| Formula | Space group | measured | Functional | Remark | Result |
|---|---|---|---|---|---|
| RbZrF$_5$ | P4/mmm | - | hybrid DFT (HSE06) | - | calculated direct band gap 8.24 eV; mass density 3.11 g cm⁻³; energy above the lowest-energy combination of other phases 22 meV/atom |
| RbHoCl$_4$ | P2/c | - | hybrid DFT (HSE06) | 4f levels left out | calculated direct band gap 6.68 eV |
| LuHfNbO$_6$ | C2/c | - | DFT (PBE) | - | calculated direct band gap 2.53 eV |
| elpasolite Rb$_2$KScF$_6$ | Fm-3m | - | hybrid DFT (HSE06) | - | calculated direct band gap 8.79 eV |
| tetradymite (Bi$_2$Te$_2$S) | R-3m | band gap = 0.22 eV (polycrystal, from the Seebeck coefficient against temperature) | hybrid DFT (HSE06) | - | calculated direct band gap 0.78 eV |
| defect chalcopyrite zinc thiogallate | - | - | hybrid DFT (HSE06) | - | calculated direct band gap 3.46 eV |
| Be$_2$Al$_2$Se$_5$ | C2 | - | hybrid DFT (HSE06) | - | calculated direct band gap 3.30 eV |
| RbAu (rubidium auride) | Pm-3m | density = 6.78 g/cm³ (CsCl type) | HSEsol | - | calculated direct band gap 1.67 eV; calculated fundamental gap including spin–orbit effects 0.14 eV; mass density 7.00 g cm⁻³; energy above the lowest-energy combination of other phases 72 meV/atom |
| ordered Se$_3$Br$_{1.5}$Cl$_{0.5}$ | P1 | - | hybrid DFT (HSE06) | - | calculated direct band gap 1.68 eV |
| Lu2Hf5O13 | P1 | - | r2SCANh | - | calculated direct band gap 5.83 eV; calculated fundamental gap including spin–orbit effects 5.64 eV; mass density 10.37 g cm⁻³; energy above the lowest-energy combination of other phases 6 meV/atom |
| MoSCl | F-43m | - | HSE06+D3 | - | calculated direct band gap 1.91 eV; mass density 5.01 g cm⁻³; energy above the lowest-energy combination of other phases -25 meV/atom |
| As$_2$S$_3$ (arsenic(III) sulfide) | C2 | As2S3 (phase not stated): smallest direct gap = 2.9 eV (single crystal, 10 K, strong direct-transition edge, optical absorption) | hybrid DFT (HSE06) | - | calculated direct band gap 2.27 eV |
| LaNpF$_6$ | Amm2 | - | DFT (r2SCAN) | - | calculated direct band gap 1.71 eV |
| Li$_2$BeCl$_4$ | Ama2 | - | DFT (PBE) | - | calculated direct band gap 5.31 eV |
| GeTeSe | I212121 | - | r2SCAN+rVV10 | - | calculated direct band gap 0.96 eV |
| Ba$_2$ZnSb$_2$ | Ibam | - | DFT (PBE) | - | calculated direct band gap 0.53 eV |
| Hg$_3$Re$_2$O$_8$ | P-1 | - | hybrid DFT (HSE06) | - | calculated direct band gap 3.02 eV |
| CuZn(OH)$_3$Cl | P2$_1$/m | - | r2SCAN+rVV10 | - | calculated direct band gap 1.91 eV |
| Mg$_3$TeO$_6$ (magnesium orthotellurate) | R3 | - | hybrid DFT (HSE06) | - | calculated direct band gap 5.15 eV |
| Tl$_2$AuTaTe$_4$ | I-42m | - | hybrid DFT (HSE06) | - | calculated direct band gap 0.91 eV |
| ordered LiI$_{0.5}$Cl$_{0.5}$ | P-4m2 | - | hybrid DFT (HSE06) | - | calculated direct band gap 5.15 eV |
| CaMg(CO$_3$)$_2$ (calcium magnesium carbonate) | R32 | - | hybrid DFT (HSE06) | - | calculated direct band gap 7.25 eV |
| NbI$_5$ (niobium pentaiodide) | P-1 | - | hybrid DFT (HSE06) | - | calculated direct band gap 1.41 eV |
| spinel magnesium orthogermanate | - | Mg2GeO4 (spinel, Fd-3m): optical gap = 5.1 eV (film, spectroscopic ellipsometry) | hybrid DFT (HSE06) | - | calculated direct band gap 5.19 eV |
| TlCaI3 | Imma | - | HSEsol | - | calculated direct band gap 3.96 eV; mass density 5.01 g cm⁻³; energy above the lowest-energy combination of other phases 43 meV/atom |
| Zn3H2Cl4 | C2 | - | hybrid DFT (HSE06) | - | calculated direct band gap 5.65 eV |
| Rb$_2$CuTaSe$_4$ | Fddd | - | DFT (PBE) | - | calculated direct band gap 2.12 eV |
| RbAgBi$_2$Se$_4$ | R3m | - | hybrid DFT (HSE06) | - | calculated direct band gap 0.99 eV |
| cubic double perovskite Sr$_2$MnTeO$_6$ | - | - | hybrid DFT (HSE06) | - | calculated direct band gap 2.37 eV; mass density 5.80 g cm⁻³ |
| CaPdCl$_4$ | P-42$_1$m | - | hybrid DFT (HSE06) | - | calculated direct band gap 1.87 eV |
| Na$_2$InSb | Fm-3m | - | hybrid DFT (HSE06) | - | calculated direct band gap 0.19 eV |
| RbO$_3$ (rubidium ozonide) | Amm2 | - | DFT (r2SCAN) | - | calculated direct band gap 1.81 eV |